First-principles data

Task: estimate the vdW-DF result for GaAlSb2 in P3m1 (+2% biaxial strain in the (11-20) plane).
Answer: volume per atom 32.9 Å^3/atom

Experimentally, GeO2 (P42/mnm) has a volume of 9.26 Å³/atom (diffraction).
Task: estimate the DFT (PBEsol) result for ideal β-cristobalite germanium oxide in Fd-3m.
Answer: volume per atom 21.5 Å^3/atom

Task: estimate the DFT (PBE) result for monoclinic ZnCoS2 in Cm.
Answer: volume per atom 19.2 Å^3/atom

Q: What does WC give for LiAlS2 in P3m1?
A: The volume per atom is 19.6 Å^3/atom.

Task: estimate the RPBE result for rhombohedral NbHf3N4 in R-3m (-3% biaxial strain in the (0001) plane).
Answer: volume per atom 11.4 Å^3/atom

Task: estimate the DFT-LDA result for rhombohedral Ga7CCl12 in R-3 (at 8 GPa).
Answer: volume per atom 17.2 Å^3/atom

Experiment gives CsCd4As3 (P4/mmm) a volume of 27.29 Å³/atom (200 K, diffraction).
Q: What does DFT (PBEsol) give for CsCd4As3 in R-3m?
A: The volume per atom is 27.4 Å^3/atom.

Task: estimate the DFT (PBEsol) result for Sc3InN4 in C2/c.
Answer: volume per atom 11.5 Å^3/atom